{"formula": "PdCo2CrN", "sg": "P4/mmm, #123", "case": "under uniaxial strain of +2.4% in the [001] direction", "xc": "r2SCAN", "remark": "doubtful: two programs disagree under PBEsol", "ΔE vs. the undeformed cell [meV/atom]": 1.669, "uniaxial stress (tension positive) [GPa]": 2.521}
{"formula": "Ni4Zr3Ge2Si2", "sg": "Immm, #71", "case": "(010)-plane biaxial strain: +1%", "xc": "HSE06", "computed band-gap energy [eV]": 0.0}
{"formula": "ReKCsBr6", "sg": "F-43m, #216", "xc": "HSE06", "remark": "not the ground state", "m_h* (harmonic average over directions) [mₑ]": 1.909, "maximum local spin moment [Bohr magnetons]": 2.025}
{"formula": "ordered Ge0.5Sn0.5Te", "sg": "P4/mmm, #123", "case": "[001]–[110] shear strain: +4.5%", "xc": "r2SCAN", "ΔE vs. the undeformed cell [meV/atom]": 4.351, "τ [GPa]": 1.044}
{"formula": "In3ScS6", "sg": "R32, #155", "case": "R32 ordering, 38% unlike pairs", "xc": "HSE06", "computed band-gap energy [eV]": 2.3}
{"formula": "SnTiCa2PN3", "sg": "Pm, #6", "case": "(001)-plane biaxial strain: -2.4%", "xc": "PBEsol", "volume [Å³ per atom]": 14}
{"formula": "MnNi2Sb", "sg": "Pm-3m, #221", "lab value": "MnNi2Sb (Fm-3m): saturation moment per atom = 0.8175 μB (low-temperature magnetization)", "xc": "r2SCAN", "net magnetic moment μ [μ_B/atom]": 1.1}
{"formula": "tetragonal barium titanate", "xc": "r2SCAN", "remark": "doubtful: two programs disagree under PBEsol", "median of the optical transition energies [eV]": 6.931}
{"formula": "PdNbTa", "sg": "P4/nmm, #129", "case": "(001)-plane biaxial strain: -4.5%", "xc": "HSE06", "electronic DOS in a window of about ±0.2 eV centered on the Fermi energy [states/eV per atom]": 0.509}
{"formula": "CuP2MoSe6", "sg": "C2/c", "xc": "rev-vdW-DF2", "net magnetic moment μ [μ_B/atom]": 0.3}
{"formula": "Bi2CoZr3Hf3", "sg": "P-62m, #189", "case": "(0001)-plane biaxial strain: -1%", "xc": "PBEsol+DMFT", "maximum long-time d-shell magnetic moment in the paramagnetic phase [Bohr magnetons]": 0.149, "largest instantaneous d-shell moment m_inst [Bohr magnetons]": 1.456, "m*/m_band": 1.057}
{"formula": "Zn3AgPt4", "sg": "I4/mmm, #139", "xc": "r2SCAN", "electronic DOS in a window of about ±0.2 eV centered on the Fermi energy [states/eV per atom]": 0.253}